Computed values

- O10SbTaV2 (P4, tetragonal): DFT (PBE) V/N 13 Å3/atom
- BaO6SrTi2 (Pm, monoclinic), uniaxial strain ε = +3% along [100]: PET-OMAD-S (machine-learned potential) V/N 12 Å3/atom
- Mo3ReS6Se2 (Cm, monoclinic): r²SCAN+D3(BJ) minimum distance from Re to its nearest neighbors 2.356 Å, maximum first-shell bond length around rhenium 2.490 Å
- CoIrNbNi (Pmmm, orthorhombic): DFT (PBE) heat of formation -0.4 eV atom⁻¹
- MoTiSSe3 (P3m1), at 3 GPa: DFT (PBE) electronic density of states near the Fermi level (within about 0.2 eV) 0.350 states/eV per atom
- BN (P-6m2, hexagonal), at a pressure of 1 GPa: GFN1-xTB (tight binding) calculated band-gap energy 3.9 eV [measured: BN (P-6m2) at ambient pressure: optical gap = 6.04 eV (deep-UV cryogenic micro-photoluminescence of the exciton)]
- AlBaHSi (P3m1, trigonal), -2.4% biaxial (0001) strain at constant perpendicular cell length: DFT (PBEsol) frequency of the lowest Γ-point optical mode (negative values denote imaginary frequencies) 152.5 1/cm
- Al2LaLuO6 (R32, rhombohedral): DFT-LDA calculated lowest direct bandgap 4.822 eV